{"formula": "spinel HgCr2S4", "xc": "PBE+D3", "remark": "D3 may have made this false", "magnetic moment per atom [Bohr magnetons per atom]": 0.9, "experimental value": "saturation moment per atom 0.78 μB (spinel, in a saturating field, metamagnetic, spiral order in zero field)"}
{"formula": "perovskite YTiO3", "sg": "Pnma", "xc": "r²SCAN", "magnetic moment per atom [Bohr magnetons per atom]": 0.2, "experimental value": "saturation moment per atom 0.168 μB (orthorhombic GdFeO3-type perovskite, single crystal, 5 K, SQUID magnetometry)"}
{"formula": "IrSi3", "sg": "P63mc, no. 186", "xc": "PBE+D3", "magnetic moment per atom [Bohr magnetons per atom]": 0.0}
{"formula": "CdI2-type VCl2", "sg": "P-3m1, no. 164", "xc": "GGA-PBEsol", "remark": "in its own antiferromagnetic order", "magnetic moment per atom [Bohr magnetons per atom]": 0.0}
{"formula": "C15 HfV2", "sg": "Fd-3m, no. 227", "xc": "revPBE", "magnetic moment per atom [Bohr magnetons per atom]": 0.3}
{"formula": "β-pyrochlore CsOs2O6", "xc": "optB86b-vdW", "magnetic moment per atom [Bohr magnetons per atom]": 0.0}
{"formula": "NbSe3", "sg": "P21/m", "xc": "vdW-DF-cx", "magnetic moment per atom [Bohr magnetons per atom]": 0.0}
{"formula": "Co3Sn2S2", "sg": "R-3m, no. 166", "xc": "revPBE+D3", "magnetic moment per atom [Bohr magnetons per atom]": 0.1, "experimental value": "saturation moment per atom 0.1286 μB (single crystal, 2 K, SQUID magnetometry)"}
{"formula": "tetrahedrite Cu12Sb4S13", "xc": "revTPSS", "magnetic moment per atom [Bohr magnetons per atom]": 0.1}
{"formula": "calcite-type VBO3", "xc": "vdW-DF3-opt2", "magnetic moment per atom [Bohr magnetons per atom]": 0.4, "experimental value": "saturation moment per atom 0.362 μB (single crystal, static magnetisation)"}
{"formula": "terbium iron garnet (Tb3Fe5O12)", "xc": "optB88-vdW", "remark": "4f moments left out", "magnetic moment per atom [Bohr magnetons per atom]": 0.2, "experimental value": "saturation moment per atom 0.91 μB (garnet, saturation moment at 0 K)"}
{"formula": "UB2", "sg": "P6/mmm", "xc": "optB86b-vdW", "magnetic moment per atom [Bohr magnetons per atom]": 0.0}